Calculated properties

Q: What does HSE give for L21 Co2FeAl?
A: The electronic DOS in a window of about ±0.4 eV centered on the Fermi energy is 0.484 states/eV per atom, the spin polarisation in the vicinity of the Fermi level is -42.47 % and the highest spin moment of any atom is 3.170 μ_B.
In experiments on CoFe0.5Al0.5 (Pm-3m), the ordered moment is 2.68 μB (film, 10 nm, for Fe, 300 K, XMCD sum rules).

Q: What does N12 give for indium incorporated on the ruthenium sublattice in RuCo2Ni (space group P-6m2) (1-in-9 replacement)?
A: The electronic DOS in a window of about ±0.4 eV centered on the Fermi energy is 1.396 states/eV per atom, the spin polarisation in the vicinity of the Fermi level is -36.41 %, the total spin moment per cell is 31.86 μ_B and the highest spin moment of any atom is 1.513 μ_B.

Q: What does r2SCAN+SOC give for neutral silicon on the molybdenum site (14-fold site) in Mo3Si4 (space group I4/mmm) (simulation box of 35 atoms)?
A: The electronic DOS in a window of about ±0.4 eV centered on the Fermi energy is 0.250 states/eV per atom.

Q: What does r2SCAN+rVV10 give for a neutral Hf vacancy (next to 12 Co, 3 Cr and 1 Hf) in Hf3CrCo8 (space group R3m) (36-atom cell)?
A: The electronic DOS in a window of about ±0.4 eV centered on the Fermi energy is 0.890 states/eV per atom, the spin polarisation in the vicinity of the Fermi level is -41.19 %, the total spin moment per cell is 41.76 μ_B and the highest spin moment of any atom is 3.319 μ_B.

Q: What does r²SCAN give for silver incorporated on the titanium sublattice in TiAl2 (space group Cmmm) (8.33% Ag doping)?
A: The electronic DOS in a window of about ±0.4 eV centered on the Fermi energy is 0.451 states/eV per atom.

Task: estimate the LDA result for ZrTi2Fe2Cu (space group I4mm).
Answer: electronic DOS in a window of about ±0.4 eV centered on the Fermi energy 0.806 states/eV per atom and mixing energy relative to Zr3Fe2Cu and Ti3Fe2Cu in the P4/mmm structure 33.00 meV/atom

Task: estimate the HSE result for Fe4Pt3Ni7 (space group P4/mmm) (remark: doubtful: it relaxed to a cell whose proportions differ from the given one's by over 8%).
Answer: electronic DOS in a window of about ±0.4 eV centered on the Fermi energy 0.332 states/eV per atom, spin polarisation in the vicinity of the Fermi level -30.51 % and highest spin moment of any atom 3.460 μ_B

Q: What does SG4 give for silicon incorporated on the gallium sublattice in Mg5GaSn (space group P4/mmm) (1-in-8 replacement) (remark: doubtful)?
A: The electronic DOS in a window of about ±0.4 eV centered on the Fermi energy is 0.285 states/eV per atom.

Task: estimate the HSEsol result for Cd substituting for Ag in Au2AgSn (space group P4/mmm) (1 in 8).
Answer: electronic DOS in a window of about ±0.4 eV centered on the Fermi energy 0.250 states/eV per atom

Task: estimate the SCAN+rVV10 result for PtPd5Ag4 (space group P4/mmm).
Answer: electronic DOS in a window of about ±0.4 eV centered on the Fermi energy 0.784 states/eV per atom

Task: estimate the GAM result for Br substituting for Se (next to 3 Sn) in TaSn3S4Se4 (space group P2/m) (1 in 8).
Answer: electronic DOS in a window of about ±0.4 eV centered on the Fermi energy 0.287 states/eV per atom

Q: What does HSE give for a neutral oxygen vacancy (site 2 of 3) in bilayer manganite Sr2LaMn2O7 (simulation box of 48 atoms)?
A: The electronic DOS in a window of about ±0.4 eV centered on the Fermi energy is 0.058 states/eV per atom, the spin polarisation in the vicinity of the Fermi level is 99.79 %, the total spin moment per cell is 30 μ_B and the highest spin moment of any atom is 3.552 μ_B.

Task: estimate the LDA result for NpPd5Al2 (space group I4/mmm) (remark: not the ground state).
Answer: electronic DOS in a window of about ±0.4 eV centered on the Fermi energy 1.208 states/eV per atom, spin polarisation in the vicinity of the Fermi level 79.44 % and highest spin moment of any atom 3.241 μ_B

Q: What does r²SCAN give for a neutral Bi-on-Ca antisite (9-fold site) in Ca5Si2Bi (space group Fmmm) (32-atom cell)?
A: The electronic DOS in a window of about ±0.4 eV centered on the Fermi energy is 0.289 states/eV per atom.

Task: estimate the HSE result for CaYPd4Al2 (space group P-6m2).
Answer: electronic DOS in a window of about ±0.4 eV centered on the Fermi energy 0.418 states/eV per atom

Task: estimate the r2SCAN+rVV10 result for MgRuCoGe (space group F-43m).
Answer: electronic DOS in a window of about ±0.4 eV centered on the Fermi energy 0.536 states/eV per atom

Q: What does GGA-PBEsol give for neutral chromium on the copper site in BaCuCrAs2 (space group I-4m2) (simulation box of 25 atoms) (remark: doubtful)?
A: The electronic DOS in a window of about ±0.4 eV centered on the Fermi energy is 0.545 states/eV per atom, the spin polarisation in the vicinity of the Fermi level is 46.73 %, the total spin moment per cell is 10.7 μ_B and the highest spin moment of any atom is 2.652 μ_B.

Task: estimate the r²SCAN result for BaMg2AgSi (space group I4mm).
Answer: electronic DOS in a window of about ±0.4 eV centered on the Fermi energy 0.420 states/eV per atom

Q: What does GGA-PBEsol give for ordered Ag2Te0.5Se2.5 (space group I4/m)?
A: The electronic DOS in a window of about ±0.4 eV centered on the Fermi energy is 0.462 states/eV per atom.

Task: estimate the r2SCAN+D3(BJ) result for Y3CuZn2 (space group P4/mmm).
Answer: electronic DOS in a window of about ±0.4 eV centered on the Fermi energy 0.721 states/eV per atom

Q: What does HISS give for CaCu4Si3 (space group P4/mmm)?
A: The electronic DOS in a window of about ±0.4 eV centered on the Fermi energy is 0.277 states/eV per atom.

Task: estimate the r2SCAN+rVV10 result for neutral molybdenum on the aluminum site (next to 4 Al, 2 Mo, 2 Nb and 4 Ni) in NbMoNi2Al4 (space group P-4m2) (simulation box of 32 atoms).
Answer: electronic DOS in a window of about ±0.4 eV centered on the Fermi energy 0.811 states/eV per atom

Q: What does r2SCAN+SOC give for a neutral hafnium vacancy in Hf2TaGe6 (space group C222) (simulation box of 36 atoms)?
A: The electronic DOS in a window of about ±0.4 eV centered on the Fermi energy is 0.316 states/eV per atom.

Task: estimate the r²SCAN result for YZr3Al8 (space group P3m1).
Answer: electronic DOS in a window of about ±0.4 eV centered on the Fermi energy 0.384 states/eV per atom

Q: What does r²SCAN give for hafnium incorporated on the zirconium sublattice (next to 10 Ge) in Zr4GaGe7 (space group C2) (1-in-16 replacement)?
A: The electronic DOS in a window of about ±0.4 eV centered on the Fermi energy is 0.226 states/eV per atom.

Q: What does WC give for ZrTa4Nb3N8 (space group P3m1) (remark: doubtful)?
A: The electronic DOS in a window of about ±0.4 eV centered on the Fermi energy is 0.255 states/eV per atom.

Q: What does TM give for a neutral S vacancy (next to 1 Hf and 2 Re) in HfRe3S4Te4 (space group R3m) (24-atom cell)?
A: The electronic DOS in a window of about ±0.4 eV centered on the Fermi energy is 0.527 states/eV per atom.

Q: What does r2SCAN+D3(BJ) give for bismuth incorporated on the tellurium sublattice in 1T-silicon ditelluride (1-in-36 replacement) (remark: doubtful)?
A: The electronic DOS in a window of about ±0.4 eV centered on the Fermi energy is 0.364 states/eV per atom.

Q: What does GGA-PBEsol give for a neutral barium vacancy (site 1 of 2) in Ba2RhNi (space group R3m) (simulation box of 28 atoms)?
A: The electronic DOS in a window of about ±0.4 eV centered on the Fermi energy is 1.065 states/eV per atom, the spin polarisation in the vicinity of the Fermi level is 3.79 %, the total spin moment per cell is 2.258 μ_B and the highest spin moment of any atom is 0.044 μ_B.

Q: What does r2SCAN+SOC give for a neutral strontium vacancy (8-fold site) in Sr8In2P (space group P-1) (simulation box of 33 atoms)?
A: The electronic DOS in a window of about ±0.4 eV centered on the Fermi energy is 0.799 states/eV per atom.

Q: What does HSE give for SrCaYO3 (space group C2/m)?
A: The electronic DOS in a window of about ±0.4 eV centered on the Fermi energy is 0.171 states/eV per atom and the mixing energy relative to Ca2YO3 and Sr2YO3 in the P-3m1 structure is 23.86 meV/atom.

Q: What does PBEsol+SOC give for UPd2Ga (space group Pnma)?
A: The electronic DOS in a window of about ±0.4 eV centered on the Fermi energy is 1.641 states/eV per atom, the highest spin moment of any atom is 1.677 μ_B and the max. abs. orbital moment on a single atom is 2.439 μ_B.